[HSE06] LaPdBi in F-43m, No. 216: lattice constant a = 6.907 Å [experimental value: a = 6.82 Å]
[vdW-DF-cx] Ni2B in I4/mcm, No. 140: formation energy = -0.32 eV/atom [experimental value: formation enthalpy -63.8 kJ/mol (tetragonal, 298 K)]
[r²SCAN+rVV10] Cs2AgF4 in Cmce: volume = 20.6 Å³/atom [experimental value: Cs2AgF4 (I4/mmm): volume 21.27 Å³/atom (diffraction)]
[revPBE+D3] cubic perovskite LiBaF3: static dielectric constant = 17.3 [experimental value: static permittivity 11.71 (cubic)]
[rVV10] InAlP2 in I-42d, No. 122: lattice constant a = 5.746 Å, lattice constant c = 11.430 Å
[revTPSS] calcite CaCO3 in R-3c: isotropic shear modulus = 31.9 GPa, isotropic Young's modulus = 83.8 GPa, isotropic Poisson's ratio = 0.315, elastic constant C11 = 148 GPa, elastic constant C12 = 58.7 GPa, elastic constant C13 = 54.3 GPa [experimental value: shear modulus 32 GPa (calcite), Young's modulus 84 GPa (calcite, polycrystal, quasi-isotropic average), Poisson's ratio 0.314 (calcite, 298 K, Hill average of single-crystal stiffnesses, ultrasonic pulse), C11 137.4 GPa (calcite, single crystal, 298 K), C12 53.9 GPa (calcite), C13 51.2 GPa (calcite, single crystal)]
[HSE06] Bi12GeO20 in I23: volume = 16.1 Å³/atom [experimental value: volume 15.82 Å³/atom (diffraction)]
[optB86b-vdW] B2 CoAl: magnetic moment = 0.00 μB/atom
[HSE06+D3] CaTe2O5 in P21/c, No. 14: volume = 16.1 Å³/atom [experimental value: volume 16.87 Å³/atom (293 K, diffraction)]
[PBE] D022 NbAl3: lattice constant a = 3.852 Å, lattice constant c = 8.635 Å [experimental value: a = 3.842, c = 8.604 Å (D0_22, polycrystal, about 0.6 at.% Ni dissolved, X-ray diffraction)]
[r2SCAN] SmPO4 in P21/c (remark: 4f levels left out): calculated least direct gap = 6.48 eV
[RPBE] EuWO4 in I41/a: spin moment of Eu = 6.71 μB, spin moment of W = 0.04 μB
[B3LYP] CaMn2O4 in Pbcm: Debye temperature = 580 K
[BEEF-vdW] hcp Gd: lattice constant a = 3.646 Å, lattice constant c = 5.858 Å [experimental value: a = 3.63 Å (hexagonal)]
[LDA] Ba3MgNb2O9 in P-3m1, No. 164: electronic permittivity = 4.94
[revTPSS] γ-Ni31Si12: lattice constant a = 6.581 Å, lattice constant c = 12.082 Å [experimental value: a = 6.671, c = 12.288 Å (hexagonal, X-ray diffraction)]
[r2SCAN] hexagonal Na3Sb: formation energy = -0.57 eV/atom [experimental value: formation enthalpy -200 kJ/mol (298 K, thermochemical tables)]
[DD-r²SCANH with spin-orbit coupling] Ba3MgTa2O9 in P-3m1, on the r2SCAN structure: calculated least direct gap = 5.89 eV
[RPBE] grossular (Ca3Al2Si3O12): formation energy = -2.82 eV/atom [experimental value: formation enthalpy -6638.3 kJ/mol (grossular, 298 K)]
[MS2] MnBr2 in P-3m1, No. 164 (remark: in its own antiferromagnetic order): magnetic moment = 0.00 μB/atom
[r2SCAN] spinel Ge3N4: volume = 10.0 Å³/atom
[B3LYP] SnNb2O6 in C2/c: volume = 13.5 Å³/atom [experimental value: volume 12.87 Å³/atom (diffraction)]
[r2SCAN] FeGa3 in P42/mnm: volume = 15.5 Å³/atom [experimental value: volume 16.07 Å³/atom (diffraction)]
[revPBE+D3] calcium ferrite-type SrIn2O4: calculated band gap = 1.99 eV [experimental value: band gap 3.6 eV (tunnel structure)]
[HSE06] chalcopyrite ZnGeAs2 in I-42d: formation energy = -0.23 eV/atom [experimental value: formation enthalpy -0.19 eV/atom]
[r2SCAN] rock salt TiN: magnetic moment = 0.00 μB/atom
[optB86b-vdW] OsO2 in P42/mnm, No. 136: lattice constant a = 4.479 Å, lattice constant c = 3.208 Å [experimental value: a = 4.51, c = 3.19 Å (tetragonal)]
[r²SCANh] FeBr2 in P-3m1, No. 164: formation energy = -0.92 eV/atom [experimental value: formation enthalpy -249.8 kJ/mol (298 K)]
[rVV10] YTe3 in Cmcm, No. 63: formation energy = -0.88 eV/atom
[HSE06+D3, Reuss's bound, as under hydrostatic pressure] mullite-type BiMn2O5: bulk modulus = 146 GPa [experimental value: bulk modulus 138 GPa (synchrotron powder XRD in diamond anvil cell)]
[optB86b-vdW] CsLiSO4 in Pnma: volume = 16.0 Å³/atom [experimental value: volume 16.25 Å³/atom (diffraction)]
[BLYP] CeRhIn5 in P4/mmm, No. 123: lattice constant a = 4.835 Å, lattice constant c = 7.764 Å [experimental value: a = 4.652, c = 7.544 Å (single crystal, single-crystal X-ray diffraction)]